Simulation summary

DFT (PBEsol) gives GaRhNbLi (#216) an average volume per atom of 14 Å^3/atom.

DFT (PBEsol) gives Cu<sub>3</sub>AgY<sub>2</sub> (#99) an average volume per atom of 18 Å^3/atom.

WC predicts that Au<sub>2</sub>Cs<sub>3</sub>I (#123) has an average volume per atom of 40 Å^3/atom.

SevenNet-l3i5+D3(BJ) (machine-learned potential) gives Be<sub>4</sub>S<sub>3</sub>O (#215) an average volume per atom of 12 Å^3/atom.

OFR2 predicts that Zr<sub>2</sub>Mg<sub>3</sub> (#166) has an average volume per atom of 23 Å^3/atom.

DFT-LDA predicts that MgCa<sub>2</sub>PAs (#36) (biaxially strained by +1.6% in the (010) plane) has an average volume per atom of 24 Å^3/atom.

DFT (PBEsol) gives Pb<sub>3</sub>SSe<sub>2</sub> (#15) an average volume per atom of 28 Å^3/atom.

DFT (PBEsol) gives aluminium niobate (#109) an average volume per atom of 10 Å^3/atom.

DFT-LDA predicts that Ti2PtCuIn2 (P-6m2) has an average volume per atom of 16 Å^3/atom.

PET-OMat-S (machine-learned potential) predicts that SnPt<sub>2</sub>Ca (#123) has an average volume per atom of 20 Å^3/atom.

r2SCAN meta-GGA gives PbHgS<sub>2</sub> (#115) (pressurized to 1.5 GPa) an average volume per atom of 30 Å^3/atom.

AFQMC predicts that zincblende gallium(III) phosphide (#216) has an average volume per atom of 20 Å^3/atom. Experimentally, it has a volume of 20.24 Å³/atom (diffraction).

r2SCAN meta-GGA predicts that TiO2 (Fd-3m) has an average volume per atom of 24 Å^3/atom. As measured, TiO2 (P42/mnm) has a volume of 10.39 Å³/atom (300 K, diffraction).

SevenNet-l3i5 (machine-learned potential) predicts that lanthanum tungsten nitride (#26) has an average volume per atom of 13 Å^3/atom.

HISS gives CuPdScGe<sub>2</sub> (#119) (biaxially strained by -3.6% in the (001) plane) an average volume per atom of 16 Å^3/atom.

MACE-MPA-0 (machine-learned potential) gives Ca2Ir2Ag (Immm) an average volume per atom of 22 Å^3/atom.

HSE06 hybrid DFT predicts that Au<sub>2</sub>VZr<sub>5</sub> (#115) (remark: not the ground state) has an average volume per atom of 20 Å^3/atom.

GFN1-xTB (tight binding) predicts that SnSi<sub>6</sub>C (#6) (biaxially strained by -2.25% in the (100) plane) has an average volume per atom of 19 Å^3/atom.

r2SCAN meta-GGA gives SnIn<sub>2</sub>Se (#122) an average volume per atom of 33 Å^3/atom.

MACE-MPA-0 (machine-learned potential) gives InCaBr<sub>3</sub> (#63) an average volume per atom of 34 Å^3/atom.

PET-OMat-S (machine-learned potential) gives NiZrP (#194) an average volume per atom of 15 Å^3/atom.

MS1 predicts that diamond-cubic germanium (#227) (pressurized to 3 GPa) has an average volume per atom of 22 Å^3/atom. Experiment gives Ge (Fd-3m) at ambient pressure a volume of 22.64 Å³/atom (298 K, diffraction).

MACE-MPA-0 (machine-learned potential) gives Zn<sub>4</sub>MgSeTe<sub>4</sub> (#44) (+2.4% strain applied along the [001] axis) an average volume per atom of 30 Å^3/atom.

DFT (PBEsol) predicts that delafossite CuInO2 (R-3m) (+0.75% uniaxial strain along [11-20]) has an average volume per atom of 14 Å^3/atom. Measurements on unstrained CuInO2 (R-3m) find a volume of 13.60 Å³/atom (diffraction).

r2SCAN meta-GGA predicts that strontium metatantalate (#12) has an average volume per atom of 15 Å^3/atom. In the lab, SrTa2O6 (Pnma) shows a volume of 13.12 Å³/atom (diffraction).

PBE0 predicts that ZnCu<sub>2</sub>SiO<sub>4</sub> (#12) has an average volume per atom of 10 Å^3/atom.

DFT-LDA predicts that ZrS3 (P21/m) (-2% uniaxial strain along [100]) has an average volume per atom of 19 Å^3/atom.

PET-MAD-S 1.6 (machine-learned potential) gives Cu2AlBSe4 (I-4) an average volume per atom of 19 Å^3/atom.

HSE06 hybrid DFT gives MgPt2Al (P4/mmm) an average volume per atom of 15 Å^3/atom.

MACE-MPA-0 (machine-learned potential) predicts that rutile vanadium dioxide (pressurized to 4.5 GPa) has an average volume per atom of 10 Å^3/atom. In experiments on VO2 (P42/mnm) at ambient pressure, the volume is 9.77 Å³/atom (diffraction).

r²SCAN+rVV10 predicts that Al<sub>2</sub>Ag<sub>2</sub>Mg (#12) (pressurized to 4.5 GPa) has an average volume per atom of 16 Å^3/atom.

HSE06 hybrid DFT predicts that ReO3 (P4/mmm) has an average volume per atom of 13 Å^3/atom. In the lab, ReO3 (Pm-3m) shows a volume of 13.02 Å³/atom (diffraction).